With GGA-PBEsol, we obtain for Cs₂SnClBr₅ (#107) an electron effective mass of 0.37 m_e. With vdW-DF-cx, we obtain for CuInCl₄ (#82) an electron effective mass of 0.49 m_e. With r²SCAN+D4, we obtain for TlGaO2Cl2 (C2/c) an electron effective mass of 0.31 m_e. With r²SCAN, we obtain for AgIn5S8 (P-42m) an electron effective mass of 0.21 m_e. Measurements on AgIn5S8 (alloy, Fd-3m) find an electron mass of 0.2 m_e (fit to temperature-dependent Hall data). With PBEsol+D3(BJ), we obtain for AsSBr (#186) an electron effective mass of 2.44 m_e. With GGA-PBEsol, we obtain for Ca₃BeN₂O (#123) an electron effective mass of 0.34 m_e. Calculations on ordered Ga₀.₂₅Al₀.₇₅P₀.₇₅Sb₀.₂₅ (#8) with HISS yield an electron effective mass of 0.22 m_e. Calculations on SnZr₂Se₃S₃ (#1) with HSE06+D3(BJ) yield an electron effective mass of 0.39 m_e. Calculations on Rb₄AuHCl₂ (#10) with GGA-PBEsol yield an electron effective mass of 0.46 m_e. With MVS, we obtain for Ge6SSe4Te (P3m1) (remark: doubtful: the gap is so narrow that the bands may be inverted) an electron effective mass of 0.16 m_e. With r²SCAN+rVV10, we obtain for Ba₂CaF₆ (#71) an electron effective mass of 0.53 m_e. Calculations on Ca6S5 (C2/m) with optB88-vdW (remark: doubtful) yield an electron effective mass of 0.63 m_e.